DFT results

formula	symmetry	case	theory	remark	highest-frequency Γ mode without LO–TO splitting [cm-1]	measured
orthorhombic BaLaIr$_2$Ge$_6$	Amm2, orthorhombic	on the lattice of BaSrIr2Ge6	MACE-MPA-0 (machine-learned potential)	without LO-TO splitting	235	-
orthorhombic Al$_3$N$_2$P	Imm2, orthorhombic	-	PBEsol	without LO-TO splitting	652	-
ZrRhPdAg	Pmmm	-	r2SCAN	without LO-TO splitting	209	-
3R-TaS$_2$	-	-2% biaxial strain in the (0001) plane	r2SCAN+D3(BJ)	without LO-TO splitting	412	unstrained TaS2 (2H, P63/mmc): highest zone-centre phonon = 400 cm⁻¹ (Raman spectroscopy)